Computed values

Q: What does rSCAN give for V_N^{0} in RuMoN2 in #194 (vs. pure elements, 32 atoms/cell) (remark: doubtful: it includes the strain energy of another functional's geometry)?
A: The defect formation enthalpy ΔH_f is -0.01 eV.

Task: estimate the PBE result for Ge3Si8P in #8 (two solute atoms near each other) (remark: doubtful).
Answer: energy of the pair relative to the two isolated defects 0.080 eV

Q: What does vdW-DF-C09 give for the (111) surface of LaIn3 in Pm-3m (8.3 Å film) (remark: doubtful: it includes the strain energy of another functional's geometry)?
A: The surface energy σ is 1.00 J m-2.

Q: What does PBE give for Hf_Ta^{0} (site 1 of 2) in ZrTa2HfSi4 in #25 (calculated in a cell of 32 atoms)?
A: The electronic DOS in a window of about ±0.4 eV centered on the Fermi energy is 0.494 states/eV per atom.

Q: What does PBE give for the (100) surface of ZrO2 in Pca21 (8.0 Å film)?
A: The calculated smallest direct gap is 3.729 eV.
As measured, bulk ZrO2 (monoclinic, P21/c) has a smallest direct gap of 5.3 eV (electron energy loss spectroscopy).

Q: What does PBE give for full-Heusler Co2FeGe?
A: The net magnetization is 1.42 μB/atom.
In experiments on Co2FeGe (Fm-3m), the saturation moment per atom is 1.48 μB (Heusler).

Task: estimate the PBEsol result for the (100) face of mercuric sulfate (HgSO4) in #31 (thickness t = 16.4 Å).
Answer: mean nearest-neighbour distance 1.612 Å, extent of the slab's atomic coordinates along the surface normal 15.43 Å and shortest interatomic contact 1.476 Å

Task: estimate the WC result for the (11-20) surface of wurtzite ZnSe in P63mc (8.0 Å film).
Answer: IP 5.87 eV
When ZnSe (phase not stated) is measured, the ionisation energy is 6.82 eV (photothreshold).